Calculated properties

Q: What does PBE0@PBE give for ordered Ba<sub>0.5</sub>Sr<sub>0.5</sub>Zr<sub>0.5</sub>Hf<sub>0.5</sub>O<sub>3</sub> in F-43m?
A: The computed band gap is 6.0 eV.

Task: estimate the PBEsol result for BiLiO<sub>3</sub> in R3c (external pressure of 12 GPa).
Answer: computed band gap 1.1 eV
Experimentally, BiLiO3 (Pccn) at ambient pressure has an optical gap of 1.8 eV (diffuse reflectance).

Q: What does SCAN give for ordered Mg<sub>0.5</sub>Zn<sub>0.5</sub>Te in P3m1?
A: The computed band gap is 1.7 eV.

Q: What does PBE give for Co<sub>2</sub>Si<sub>2</sub>Y in I4/mmm?
A: The computed band gap is 0.0 eV.

Task: estimate the GW (G₀W₀@PBEsol) result for 2H-SnS2 in P-3m1.
Answer: computed band gap 2.0 eV
When it is measured, the band gap is 2.22 eV (hexagonal, 300 K).

Q: What does GFN1-xTB (tight binding) give for 15R-CSi (+2.4% biaxial strain in (0001), no Poisson relaxation)?
A: The computed band gap is 2.3 eV.
Experiment gives unstrained CSi (15R, R3m) a band gap of 3.02 eV.

Q: What does r²SCAN give for Nb<sub>2</sub>O<sub>5</sub> in Pmmn?
A: The computed band gap is 2.6 eV.
As measured, Nb2O5 (phase not stated) has a band gap of 3.4 eV (n-type).

Task: estimate the B3LYP result for Al<sub>3</sub>As<sub>2</sub>Sb in I-4m2 (-1% biaxial strain parallel to (001)).
Answer: computed band gap 2.5 eV

Task: estimate the HSE06+D3(BJ) result for CaCuF<sub>3</sub> in P2/m.
Answer: computed band gap 3.9 eV

Task: estimate the HSE06@PBE result for hexagonal GeSb<sub>4</sub>Te<sub>7</sub> (-2.4% biaxial strain in (0001), no Poisson relaxation) (remark: doubtful: the step to a band edge, which was taken from another method's bands, may not hold here).
Answer: computed band gap 0.3 eV
When GeSb4Te7 (amorphous) is measured, the optical gap is 0.5 eV (film, optical transmission).

Task: estimate the PBE+D3(BJ) result for Al4PAs3 in Pmm2.
Answer: computed band gap 1.3 eV

Task: estimate the HSE06@PBE result for Ge<sub>3</sub>HfO<sub>8</sub> in Cmmm.
Answer: computed band gap 3.7 eV

Q: What does PBEsol give for ordered Hf<sub>0.5</sub>Ti<sub>0.5</sub>O<sub>2</sub> in P-4m2?
A: The computed band gap is 2.3 eV.
As measured, Hf0.5Ti0.5O2 (orthorhombic, Pbcn) has an optical gap of 3.42 eV (nanostructure, nanocrystalline sputtered film, allowed indirect transition, optical transmission).

Task: estimate the HSE06@PBE result for Cd<sub>4</sub>Mg<sub>3</sub>SeTe<sub>6</sub> in Cm (+2% biaxial strain parallel to (001)).
Answer: computed band gap 1.9 eV

Q: What does HSE06@PBE give for BiF<sub>6</sub>Li in R-3?
A: The computed band gap is 5.1 eV.

Q: What does PBE give for cubic ZrO2 in Fm-3m (at 7.5 GPa)?
A: The computed band gap is 3.4 eV.
In experiments on ZrO2 (cubic fluorite, Fm-3m) at ambient pressure, the band gap is 5.8 eV (indirect).

Q: What does B3LYP give for InN<sub>3</sub>Sc<sub>2</sub> in P-3m1 (at the lattice parameters of YSc<sub>2</sub>N<sub>3</sub>)?
A: The computed band gap is 2.5 eV.

Task: estimate the HSE06@PBE result for O<sub>7</sub>TaY<sub>3</sub> in Cmmm.
Answer: computed band gap 5.2 eV

Task: estimate the HSE06@PBE result for ordered In<sub>0.5</sub>Ga<sub>0.25</sub>Al<sub>0.25</sub>N in P3m1 (external pressure of 3 GPa).
Answer: computed band gap 1.6 eV

Q: What does PBE0@PBE give for BBe<sub>2</sub>F<sub>2</sub>O<sub>3</sub>Rb in R32 (-3.6% biaxial strain parallel to (0001))?
A: The computed band gap is 8.4 eV.
In experiments on unstrained BBe2F2O3Rb (R32), the optical gap is 8.18 eV (UV absorption edge).

Q: What does PBEsol give for BaNb<sub>2</sub>O<sub>6</sub>Pb in P4mm?
A: The computed band gap is 0.0 eV.

Task: estimate the HSE06@PBE result for Br<sub>6</sub>Cs<sub>2</sub>Se in Fm-3m (+1% biaxial strain in (001), no Poisson relaxation).
Answer: computed band gap 2.6 eV

Task: estimate the PBE0@PBE result for GdFeO3-type BaS<sub>3</sub>Zr (-3% biaxial strain parallel to (010)).
Answer: computed band gap 2.4 eV
When unstrained BaS3Zr (orthorhombic perovskite, Pnma) is measured, the band gap is 1.96 eV (single crystal, 80 K, photoluminescence).

Task: estimate the r²SCAN result for CaCdO<sub>3</sub>Sn in P4mm.
Answer: computed band gap 0.4 eV

Q: What does rSCAN give for InKS<sub>2</sub> in R-3m?
A: The computed band gap is 2.5 eV.

Task: estimate the WC result for TaW in P2/m (+1% uniaxial strain along [100]).
Answer: computed band gap 0.0 eV

Task: estimate the PBEsol result for GaIn<sub>5</sub>N<sub>6</sub> in P31m (+3% [1-100] uniaxial strain).
Answer: computed band gap 0.0 eV

Task: estimate the PBE result for FeRe<sub>3</sub>Si<sub>4</sub> in R3.
Answer: computed band gap 0.0 eV

Q: What does GW (G₀W₀@PBEsol) give for BInPSb in R3m?
A: The computed band gap is 1.0 eV.

Task: estimate the HSE06@PBE result for LaNbO<sub>6</sub>Pb<sub>2</sub> in Pmm2.
Answer: computed band gap 2.9 eV

Task: estimate the LDA result for F<sub>2</sub>HNa in R-3m.
Answer: computed band gap 6.5 eV

Task: estimate the r²SCAN result for ordered Ba<sub>2</sub>Zn<sub>0.5</sub>Cd<sub>0.5</sub>Sn in R-3m (remark: doubtful: so small a gap may close between the k-points).
Answer: computed band gap 0.0 eV